According to DFT-PBEsol, CaCu5-type LaCu5 has a D_calc of 8.338 g/cm3, a mean NN distance of 2.575 Å, an a of 5.093 Å, a c-axis lattice parameter of 4.048 Å and an average distance from the La site to its 18 nearest neighbors of 3.149 Å. In the lab, it shows a = 5.17, c = 4.12 Å (Zn5Ca type).

At the DFT-PBEsol level, orthorhombic barium silicide (BaSi) (space group Cmcm, #63) shows a D_calc of 4.573 g/cm3, a mean NN distance of 2.910 Å, an a of 4.950 Å, a b lattice parameter of 11.89 Å, a c-axis lattice parameter of 4.081 Å and an average distance from the Ba site to its 15 nearest neighbors of 3.758 Å. As measured, BaSi (Cmcm) has a density of 4.433 g/cm³ (X-ray) and a = 5.028, b = 11.929, c = 4.131 Å (diffraction, on the paper's own axes).